{"compound": "ordered Ga0.5Al1.5O3", "space_group": "No. 148", "method": "GGA-PBEsol", "volume per atom [Å^3/atom]": 9}
{"compound": "InAl3N4", "space_group": "P3m1", "system": "at 15 GPa", "method": "PBE+D3(BJ)", "hole conductivity effective mass (directional harmonic mean) [m₀]": 0.769}
{"compound": "PbBr4", "space_group": "No. 215", "method": "GW (G₀W₀@PBE)", "calculated direct band gap [eV]": 1.505}
{"compound": "Zr2NTe", "space_group": "P4/mmm", "method": "GGA-PBE", "crystallographic density D_x [g/cm^3]": 6.882, "average nearest-neighbor distance ⟨d_NN⟩ [Å]": 2.693, "cell length a [Å]": 3.810, "unit-cell parameter c [Å]": 5.386, "average Te-site bond length (6 nearest neighbors) [Å]": 2.694}
{"compound": "CuHf", "space_group": "No. 221", "method": "revPBE", "volume per atom [Å^3/atom]": 17}
{"compound": "ordered Ta0.5Nb0.5Co2", "space_group": "No. 166", "method": "GGA-PBEsol", "volume per atom [Å^3/atom]": 12}
{"compound": "In2AlSb3", "space_group": "P3m1", "system": "-2% uniaxial strain along [11-20]", "method": "PBE0", "remark": "doubtful: the step to a band edge, which was taken from another method's bands, may not hold here", "calculated E_g [eV]": 1.6}
{"compound": "hcp Co", "space_group": "No. 194", "method": "revPBE", "N(E) within ~0.2 eV of E_F [states/eV per atom]": 0.905, "spin polarisation of the electronic states near the Fermi level [%]": -66.21, "maximum atom-resolved spin moment [μB]": 1.729, "measured": "ordered moment = 1.71 μB (powder, for Co)"}